compound; space group; system; functional; remark; result; experimental value
CaZrN2; R-3m; -; r2SCANh; -; volume 13 Å³/atom; -
SmNbB4(131) surface; Cmmm; -; DFT (r2SCAN); -; vacuum work function 3.7 eV; -
Hf2Ga3; I4/mmm; -; DFT (r2SCAN); -; volume 18 Å³/atom; Hf2Ga3 (Fdd2): volume = 17.53 Å³/atom (diffraction)
B33 ZrNi; Cmcm; -; DFT (r2SCAN); -; "imaginary part of the interband dielectric function averaged over 800–2500 nm 43.4; mean absorption cross section per unit volume of a small sphere in water at wavelengths from 700 to 1350 nm 4.9 μm² per μm³; mean absorption cross section per unit volume of a small sphere in water at wavelengths from 400 to 700 nm 13.3 μm² per μm³"; -
ZrTiCo; Pnma; -; DFT (r2SCAN); -; bulk modulus 139 GPa; -
ilmenite-type sodium bismuthate; -; -; hybrid DFT (HSE06); -; volume 14 Å³/atom; volume = 14.31 Å³/atom (diffraction)
CaLaGe3; Cmcm; -; DFT (r2SCAN); -; bulk modulus 61 GPa; -
LaAl4; I4/mmm; -; anisotropic Eliashberg theory in r2SCAN; -; superconducting transition temperature from anisotropic Eliashberg theory in r2SCAN, including any correction for spin-orbit coupling 1.4 K; -
AgAuZn2; Fm-3m; (331) surface; DFT (r2SCAN); -; vacuum work function 4.5 eV; -
DyCo4B; P6/mmm; -; r2SCAN+DMFT at 600 K with a fixed double counting; -; "relative change in resistivity for a tenfold reduction in the assumed scattering rate 38 %; paramagnetic-state electron thermal conductivity at 600 K from dynamical mean-field theory 17.8 W m-1 K-1"; -
Ca2Pt7InP3(118) surface; I-4m2; -; DFT (r2SCAN); -; specific surface energy 1.2 J/m²; -
LiNiSnO4; Imma; -; Boltzmann equation in r2SCAN+U; -; "relative contribution of phonon coherences to the lattice thermal conductivity at 300 K (BTE, r2SCAN+U) 3.49 %; average phonon linewidth-to-frequency ratio at 300 K from the Boltzmann transport equation with r2SCAN+U 2.35 %"; -
zircon-type gadolinium vanadate; -; -; Boltzmann equation in the hybrid HSE06; without scattering by spins; "highest-to-lowest directional ratio of lattice thermal conductivity κ_l at 300 K obtained by solving the BTE with HSE06 1.26; lowest directional lattice thermal conductivity at 300 K from the Boltzmann transport equation with HSE06 7.07 W m-1 K-1; average lattice thermal conductivity at 300 K (HSE06) 7.69 W m-1 K-1"; thermal conductivity = 12.3 W/(m K) (along c, 300 K, steady-state longitudinal heat flow)
Sr2ZnGe2O7; P-421m; -; strained cells' levels (r2SCAN, without spin-orbit coupling); -; deformation potential constant E_1 for electrons 2.2 eV; -
arsenic pentaselenide (As2Se5); Fdd2; -; DFT (r2SCAN); -; "G-modulus 5 GPa; tensile modulus 11 GPa"; -
RuB4; Pmmn; -; DFT (r2SCAN); -; "spin polarization of the current (negative for minority spin) 0.00 %; minimum plasma frequency over all directions 1.77 eV; largest plasma energy ħω_p along any direction 3.53 eV; ρλ product 49.9 10⁻¹⁶ Ω m²; ρλ along the best axis 26.9 10⁻¹⁶ Ω m²; (ρλ)_max (worst axis) 89.9 10⁻¹⁶ Ω m²"; -